| crystal | space group | system | experiment | functional | remark | result |
|---|---|---|---|---|---|---|
| Al8HfY3 | P3m1 | - | - | BEEF-vdW | - | D(E) averaged from about 0.4 eV below to about 0.4 eV above E_F 0.509 states/eV per atom |
| ordered Hf1.5Zr0.5S | P-3m1 | - | - | r²SCAN+SOC | - | D(E) averaged from about 0.4 eV below to about 0.4 eV above E_F 0.300 states/eV per atom |
| Mo2NbTa3C6 | P3m1 | - | - | LDA | - | D(E) averaged from about 0.4 eV below to about 0.4 eV above E_F 0.402 states/eV per atom |
| PbPt10Ge | P-1 | - | - | AM05 | - | D(E) averaged from about 0.4 eV below to about 0.4 eV above E_F 0.783 states/eV per atom |
| Ru6Zn4SiGe | C2/m | - | - | PBEsol | - | D(E) averaged from about 0.4 eV below to about 0.4 eV above E_F 0.964 states/eV per atom; Voigt–Reuss–Hill shear modulus 82.40 GPa; Young's modulus (Voigt–Reuss–Hill average) 219.7 GPa; maximum zone-centre vibrational frequency of the computational cell 370.3 1/cm; enthalpy of mixing ΔH_mix from the Cmmm end members Ru3Zn2Si and Ru3Zn2Ge 2.294 meV per atom; Poisson's ratio from the Hill-averaged bulk and shear moduli 0.333 |
| AgHfY | P21/m | - | - | AM05 | - | D(E) averaged from about 0.4 eV below to about 0.4 eV above E_F 0.867 states/eV per atom |
| AuK2Br2Cl2 | Cmmm | - | - | HSEsol | doubtful: a missing or small moment may come from starting with too little spin, or none | D(E) averaged from about 0.4 eV below to about 0.4 eV above E_F 0.295 states/eV per atom |
| CrRh2 | C2/m | - | - | vdW-DF-cx | - | D(E) averaged from about 0.4 eV below to about 0.4 eV above E_F 1.170 states/eV per atom; largest local spin magnetic moment μ_spin 1.154 Bohr magnetons |
| InNi9Sb2 | P-3m1 | - | - | HSE06 | - | D(E) averaged from about 0.4 eV below to about 0.4 eV above E_F 0.332 states/eV per atom |
| Pb2Hf | P21/m | - | - | HSE06 | - | D(E) averaged from about 0.4 eV below to about 0.4 eV above E_F 0.365 states/eV per atom |
| SnIn5Ni6 | R32 | strained +1.5% in shear between [0001] and [1-100] | - | r²SCAN+rVV10 | - | D(E) averaged from about 0.4 eV below to about 0.4 eV above E_F 0.497 states/eV per atom; E_strain 0.592 meV per atom; τ_shear 0.752 GPa |
| Re3HfS6Te2 | P3m1 | - | - | vdW-DF3-opt2 | - | D(E) averaged from about 0.4 eV below to about 0.4 eV above E_F 0.703 states/eV per atom |
| Ti2Ge2O7 | C2/m | on the lattice of Ti2Si2O7 | - | PBEsol | - | D(E) averaged from about 0.4 eV below to about 0.4 eV above E_F 0.465 states/eV per atom; spin polarization near E_F 84.20 %; largest local spin magnetic moment μ_spin 0.694 Bohr magnetons |
| Zn4Au2PtRh5 | I4/mmm | - | - | r²SCAN+SOC | - | D(E) averaged from about 0.4 eV below to about 0.4 eV above E_F 0.901 states/eV per atom; enthalpy of mixing ΔH_mix from the P4/mmm end members Pt3AuZn2 and Rh3AuZn2 -4.447 meV per atom |
| Nb2TiN3 | P63/mmc | - | - | SCAN | - | D(E) averaged from about 0.4 eV below to about 0.4 eV above E_F 0.361 states/eV per atom |
| L12 FePt3 | Pm-3m | - | ordered moment = 3.3 μB (for Fe, neutron diffraction) | r²SCAN+SOC | not the ground state | D(E) averaged from about 0.4 eV below to about 0.4 eV above E_F 0.829 states/eV per atom; largest local spin magnetic moment μ_spin 3.506 Bohr magnetons; largest absolute orbital contribution to an atom's magnetic moment 0.075 Bohr magnetons |
| Ir3Fe | P4/mmm | ε_biax = +2.4% in the (110) plane | - | LDA | - | D(E) averaged from about 0.4 eV below to about 0.4 eV above E_F 1.133 states/eV per atom; largest local spin magnetic moment μ_spin 2.421 Bohr magnetons |
| In2AuNi | P-3m1 | - | - | PBEsol | - | D(E) averaged from about 0.4 eV below to about 0.4 eV above E_F 0.447 states/eV per atom |
| Nb10CoRh | C2/m | - | - | r²SCAN | - | D(E) averaged from about 0.4 eV below to about 0.4 eV above E_F 0.889 states/eV per atom; maximum zone-centre vibrational frequency of the computational cell 249.5 1/cm |
| TiHf3Se5Te3 | P3m1 | at p = 2 GPa | - | HSE06 | - | D(E) averaged from about 0.4 eV below to about 0.4 eV above E_F 0.191 states/eV per atom |
| In2Al5N4As3 | Cm | - | - | HSE06 | - | D(E) averaged from about 0.4 eV below to about 0.4 eV above E_F 0.042 states/eV per atom |
| AlNi2Mg | P4/mmm | - | - | TM | - | D(E) averaged from about 0.4 eV below to about 0.4 eV above E_F 0.505 states/eV per atom |
| In3Ni3Rh3ScY2 | Imm2 | ε_biax = -0.5% in the (010) plane | - | r²SCAN | - | D(E) averaged from about 0.4 eV below to about 0.4 eV above E_F 0.628 states/eV per atom; E_strain 0.471 meV per atom; half-trace of the in-plane stress tensor (compression negative) -1.010 GPa |
| GaAlTa8Ge2 | P422 | ε_biax = -2.4% in the (001) plane | - | TASK | - | D(E) averaged from about 0.4 eV below to about 0.4 eV above E_F 0.476 states/eV per atom |